TiSiC₂ [#160], (0001) in-plane biaxial strain of +2% by r2SCAN => average volume per atom 12.0 Å^3/atom
Zn₃S₂Te [#119], (001) in-plane biaxial strain of +2.4% by LDA => average volume per atom 21.4 Å^3/atom
MnHf₂ [#139], lattice parameters set to Ta₂Mn values by r2SCAN (remark: without LO-TO splitting) => highest-frequency Γ mode without LO–TO splitting 243 1/cm
Pt₃Se₂S₆ [#1] by PBEsol => B0 80 GPa
Cd₂Cs₂SSe₂ [#12], (100) in-plane biaxial strain of -2% by HSE06 (remark: without LO-TO splitting) => highest-frequency Γ mode without LO–TO splitting 329 1/cm
TlCdCsCl₆ [#149], (0001) in-plane biaxial strain of +0.75% by PBEsol => lowest Γ-point phonon frequency excluding acoustic modes (imaginary reported as negative) 40.33 1/cm, orientationally averaged electronic relative permittivity εr,∞ 2.988, mean long-wavelength refractive index 1.728
cubic perovskite SrSiO₃ by HSE06 => formation energy -2.82 eV per atom [measured: SrSiO3 (C2/c): formation enthalpy -1633.9 kJ/mol (298 K)]
AlScN₂ [#65] by PBEsol => highest zone-center phonon frequency of the computed cell 770.7 1/cm
6R-PbI₂ by r2SCAN+rVV10 (remark: without LO-TO splitting) => highest-frequency Γ mode without LO–TO splitting 114 1/cm [measured: PbI2 (P-3m1): highest zone-centre phonon 93.97 cm⁻¹ (film, Raman spectroscopy)]
K2HOCl [P21/m], +2% uniaxial strain along [001] by r2SCAN+D4 => strain energy Es 0.821 meV/atom, tension-positive uniaxial stress 0.636 GPa
InK₂H₅ [#123] by LDA => elastic constant C33 76.85 GPa, elastic constant C44 12.23 GPa, Poisson's ratio νH in the Hill approximation 0.250, longitudinal sound velocity vl (polycrystalline) 3.846 km/s, polycrystalline shear wave velocity 2.220 km/s, ΘD (elastic) 291.9 K
BiGa₂SbO₈ [#65] by SevenNet-0 (machine-learned potential) => formation energy -1.41 eV per atom